Simulation summary

EAM (force field) gives Co3Cu4Pt (P3m1) a bulk modulus of 155 GPa. SCAN gives K4ZnP2 (R-3m) (+3% shear strain between [0001] and [1-100]) (remark: doubtful) a hole mass (harmonic mean over directions) of 2.730 m_e. DFT-PBEsol predicts that monoclinic Ni2AuAg (C2/m) (opposite spins on successive (100) layers) has a volume of 13.8 Å³ per atom. GW (G0W0 from PBE) gives YTaO4 (Cmmm) a calculated smallest direct gap of 4.282 eV. In experiments on YTaO4 (C2/c), the optical gap is 5.0 eV (single crystal, absorption edge from Tauc plots of polarized transmittance). DFT-PBE gives orthorhombic Cd8SSeTe6 (Pmm2) ((100)-plane biaxial strain: +0.5%) an energy relative to the unstrained cell of 0.268 meV/atom and a mean in-plane stress, positive in tension of 0.326 GPa. DFT-PBEsol predicts that CdHgS2 (P3m1) (-2% uniaxial strain along [0001]) has a mean transverse strain of 0.648 %. PBE+D2 gives Ti2N2ClBr (Pmm2) (remark: doubtful) a hole mass (harmonic mean over directions) of 0.306 m_e. PBE+D3 predicts that tetragonal Cu3AuBr4 (I4/mmm) (remark: doubtful: it includes the strain energy of another functional's geometry) has an energy of formation of -0.09 eV per atom. DFT (LDA) predicts that hcp Re (P = 15 GPa) has a calculated band gap of 0.00 eV. As measured, Re (P63/mmc) at ambient pressure has a band gap of 0 eV (a metal, no gap). WC predicts that orthorhombic RbNaSe (Cmcm) has a lowest optical phonon at the zone centre (negative if imaginary) of 22.06 cm⁻¹. DFT-PBEsol predicts that Zn6S2Se3Te (Cm) (-1.2% uniaxial strain along [010]) has a mean electron mass of 0.11 electron masses. SevenNet-l3i5 (machine-learned potential) gives trigonal Y2GaAlN4 (P3m1) a volume of 14.8 Å³ per atom.